{"compound": "Ta₂WC₃", "space_group": "P6₃/mmc", "method": "r2SCAN meta-GGA", "bulk modulus [GPa]": 355}
{"compound": "LiGaSi₅As₆", "space_group": "P31m", "method": "r2SCAN meta-GGA", "bulk modulus [GPa]": 34}
{"compound": "CsTaBr₆ (cesium hexabromotantalate(V))", "space_group": "R-3", "method": "r2SCAN+rVV10", "bulk modulus [GPa]": 15}
{"compound": "La4Al3", "space_group": "P6/mmm", "method": "r2SCAN meta-GGA", "bulk modulus [GPa]": 46}
{"compound": "Ni₃Hf₇S₁₄", "space_group": "P-3", "method": "GGA-PBEsol", "bulk modulus [GPa]": 76}
{"compound": "WMoO₆", "space_group": "R-3", "method": "r2SCAN+U", "bulk modulus [GPa]": 56}
{"compound": "NaAsP₂O₇", "space_group": "P1", "method": "r2SCAN meta-GGA", "bulk modulus [GPa]": 48}
{"compound": "KPt₂Be₂", "space_group": "I4/mmm", "method": "r2SCAN meta-GGA", "bulk modulus [GPa]": 45}
{"compound": "Hf₃O", "space_group": "R-3c", "method": "r2SCAN meta-GGA", "bulk modulus [GPa]": 158}
{"compound": "BePdO₃", "space_group": "R-3c", "method": "r2SCAN meta-GGA", "bulk modulus [GPa]": 221}
{"compound": "Re₇Mn₂Cu", "space_group": "P-6m2", "method": "r2SCAN meta-GGA", "bulk modulus [GPa]": 255}
{"compound": "Cu₃₇Ga₉Si₆", "space_group": "R3m", "method": "GGA-PBEsol", "bulk modulus [GPa]": 153}
{"compound": "Ni17O24", "space_group": "P2/m", "method": "r2SCAN+U", "bulk modulus [GPa]": 126}
{"compound": "Sc₃ZnN", "space_group": "Pm-3m", "method": "GGA-PBEsol", "bulk modulus [GPa]": 113}
{"compound": "AgSn₃", "space_group": "Pmmm", "method": "r2SCAN meta-GGA", "bulk modulus [GPa]": 58}
{"compound": "CaMgB₄", "space_group": "P6/mmm", "method": "r2SCAN meta-GGA", "bulk modulus [GPa]": 137}
{"compound": "Tm₃O₄F", "space_group": "R-3m", "method": "r2SCAN meta-GGA", "bulk modulus [GPa]": 163}
{"compound": "KCdAs", "space_group": "Pbca", "method": "r2SCAN meta-GGA", "bulk modulus [GPa]": 21}
{"compound": "Sr₃RuO₅", "space_group": "P4/mbm", "method": "r2SCAN meta-GGA", "bulk modulus [GPa]": 126}
{"compound": "Ba3Dy2Ag2O5Te2", "space_group": "I4/mmm", "method": "r2SCAN+rVV10", "bulk modulus [GPa]": 77}
{"compound": "nowackiite (Cu₆Zn₃As₄S₁₂)", "method": "r2SCAN+rVV10", "bulk modulus [GPa]": 72}
{"compound": "Ba₂NiTeO₆", "space_group": "P-3m1", "method": "r2SCAN+U", "bulk modulus [GPa]": 121, "experiment": "Ba2NiTeO6 (12-layer polytype, R-3m): bulk modulus = 102 GPa (powder, synchrotron XRD in diamond anvil cell)"}
{"compound": "CsTlNi2Cr3O12", "space_group": "P213", "method": "r2SCAN+U", "bulk modulus [GPa]": 56}
{"compound": "TlSc₂PS₂", "space_group": "P-3m1", "method": "r2SCAN meta-GGA", "bulk modulus [GPa]": 67}